r2SCAN+rVV10 run on tetragonal Ru3Nb2Ti [P4/mmm, no. 123] (remark: doubtful: it includes the strain energy of another functional's geometry) finished: E_f = -0.44 eV atom⁻¹
PET-OMAD-S (machine-learned potential) run on tetragonal Al5MoTi2 [P4/mmm, no. 123] finished: E_f = -0.31 eV atom⁻¹
r2SCAN+SOC run on tetragonal NbSiC [P4/nmm, no. 129] finished: E_f = -0.11 eV atom⁻¹
PBEsol run on B2 YZn [Pm-3m] finished: E_f = -0.36 eV atom⁻¹ [expt.: formation enthalpy -89.79 kJ/mol, or -0.4653 eV/atom (powder, 298 K, zinc vapour pressure by dew point)]